Computed values

- HfTaTi2O8 (C2/m, monoclinic), +1.5% biaxial strain in the (001) plane: DFT-PBEsol net moment 0.08 μB per atom
- 2H-CuCrO2, spins 90° spiral: AM05 net moment 0.00 μB per atom
- Mn2Ta2CSi2 (I4/mmm, tetragonal): DFT-r2SCAN net moment 0.43 μB per atom
- Mo2Ag3Co3 (Amm2, orthorhombic), +1.5% uniaxial strain along [010]: DFT-r2SCAN net moment 0.60 μB per atom
- Co3Ni (P-6m2, hexagonal), at 8 GPa: DFT (LDA) net moment 1.35 μB per atom
- V2FeCo (P4/mmm, tetragonal), on the lattice of Ti2FeCo: SCAN net moment 0.63 μB per atom
- MnFeCoNi5 (Amm2, orthorhombic): DFT-PBEsol net moment 1.27 μB per atom
- LiMgPdSn-type CrFeCoGe, -1.6% biaxial strain in the (001) plane: DFT-PBEsol net moment 0.75 μB per atom [experiment: unstrained CrFeCoGe (F-43m): saturation moment per atom = 0.75 μB (polycrystal, 5 K, M(H) in a PPMS)]
- UAs (P63/mmc, hexagonal), started as wurtzite: DFT-r2SCAN net moment 1.48 μB per atom
- Cr2ZrS4 (C2/m, monoclinic), spins alternating (001) planes: DFT-HSE06 net moment 0.00 μB per atom
- Co5Si (P-3m1): DFT (LDA) net moment 1.10 μB per atom
- Sr4Cr3O10 (I4/mmm, tetragonal), +1.6% biaxial strain in the (001) plane, other dimensions held: DFT-r2SCAN (remark: not the ground state) net moment 0.35 μB per atom
- SrMnSn (P4/nmm, tetragonal), at 2 GPa: HSEsol net moment 0.00 μB per atom
- UIrSn2 (Immm, orthorhombic): MS1 net moment 0.64 μB per atom
- CaNiO2 (P4/mmm, tetragonal): PBEsol+SOC net moment 0.00 μB per atom
- Co2Ni3Pd3 (P2/m, monoclinic): DFT-r2SCAN net moment 0.89 μB per atom
- Ti2MnRu3 (P4/mmm): WC net moment 0.54 μB per atom
- Mn6Ga2C (Fm-3m, cubic): PBEsol+SOC net moment 1.28 μB per atom
- YCrGa5 (P4/mmm, tetragonal), spins ferromagnetic: DFT (LDA) net moment 0.31 μB per atom
- Fe3Cu (Pm-3m, cubic): DFT-PBEsol net moment 1.52 μB per atom
- Sr3NiPtO6 (R-3c, rhombohedral): EV93 net moment 0.18 μB per atom
- RuCoCuAl (P4mm, tetragonal), +6.75% shear strain between [001] and [110]: DFT-HSE06 (remark: doubtful: the run may have ended in a false, metastable or unconverged electronic or spin state) net moment 0.63 μB per atom
- Sc2ZrTiCo4 (P4/mmm, tetragonal), +2.4% biaxial strain in the (100) plane: DFT-r2SCAN (remark: doubtful) net moment 0.28 μB per atom
- CoInAlSe4 (I-4): DFT-HSE06 net moment 0.43 μB per atom
- Fe6Ga2N (P4/mmm, tetragonal): HSEsol net moment 1.36 μB per atom
- Ca2NiO3F (P4/nmm, tetragonal), on the lattice of Sr2NiO3F: DFT (LDA) net moment 0.14 μB per atom
- PuO2 (I41/amd, tetragonal): SCAN+rVV10 net moment 1.33 μB per atom
- B2 NiMn, -2% uniaxial strain along [001]: DFT-r2SCAN net moment 2.40 μB per atom
- NbMoPt6 (P4/mmm, tetragonal), -1.5% biaxial strain in the (001) plane, other dimensions held: DFT-PBEsol net moment 0.31 μB per atom
- Ni5Au (P4/mmm, tetragonal): revTPSS net moment 0.49 μB per atom
- MnFePtNi (P4mm, tetragonal), at 6 GPa: rSCAN (remark: not the ground state) net moment 2.02 μB per atom
- MnGe (P213, cubic), +2% biaxial strain in the (111) plane: DFT-r2SCAN net moment 1.33 μB per atom [experiment: unstrained MnGe (B20, P213): saturation moment per atom = 0.95 μB (in a saturating field, 5 K, approximate; field-induced technical saturation above about 13 T, helimagnet, magnetization curves)]